DFT results

La2AlGaO6 in R-3; GGA-PBE; average volume per atom 12 A^3/atom
SnPtS4 in P3m1, -2.4% uniaxial strain along [11-20]; GGA-PBE; calculated direct band gap 1.470 eV
willemite-II Si3N4 in I-43d; PBE+D3(BJ); average volume per atom 10 A^3/atom [lab value: Si3N4 (P63/m): volume = 10.40 Å³/atom (295 K, diffraction)]
Hf2TiMoSi4 in Pmmm, at 12 GPa; WC; electronic DOS in a window of about ±0.2 eV centered on the Fermi energy 0.597 states/eV per atom
Fe4Co3Ni in Cmmm, -0.75% uniaxial strain along [010]; GGA-PBE; magnetization M 2.1 Bohr magnetons per atom
GeSb2SeTe3, sheet, -1% uniaxial strain along a shortest lattice vector; GGA-PBEsol (remark: doubtful: the k-points may have missed a band edge, or a crossing of bands); IP 4.9 eV
GeSiO4 in Cmmm, -0.8% biaxial strain in the (001) plane; SevenNet-l3i5 (machine-learned potential) (remark: without LO-TO splitting); highest phonon wavenumber at q = 0 (without LO–TO splitting) 868 cm⁻¹
Bi2TaS3 in P-3m1, at 1 GPa; GGA-PBE (remark: doubtful); electronic density of states at the Fermi level N(EF) 0.627 states/eV per atom